First-principles data

[optB88-vdW] GaB3N3P (P3m1): calculated direct gap Eg,dir = 1.160 eV
[LDA (VWN)] Pb2HfSnO6 (P4mm): calculated direct gap Eg,dir = 2.513 eV
[HSE06] CdHgSeTe (R3m), on the lattice of MgHgSeTe: calculated direct gap Eg,dir = 0.504 eV
[HSE06@PBE] In2GaAlS6 (P-6m2): calculated direct gap Eg,dir = 1.320 eV
[mBJ] Ta2O5 (tantala) (Pbam): calculated direct gap Eg,dir = 4.304 eV; vs measured: Ta2O5 (Amm2): band gap = 4.0 eV (powder, diffuse reflectance)
[PBE0] ordered W0.5Mo0.5S2 (P-6m2), -2% uniaxial strain parallel to [11-20]: calculated direct gap Eg,dir = 2.984 eV; vs measured: unstrained W0.5Mo0.5S2 (alloy, P63/mmc): smallest direct gap = 1.85 eV (photoluminescence)
[r2SCAN+rVV10] Y2GeSiO7 (Cm): calculated direct gap Eg,dir = 5.079 eV
[optB88-vdW] LiI (P63mc): calculated direct gap Eg,dir = 4.386 eV; vs measured: LiI (P63mc): optical gap = 6.12 eV (film, exciton spectrum)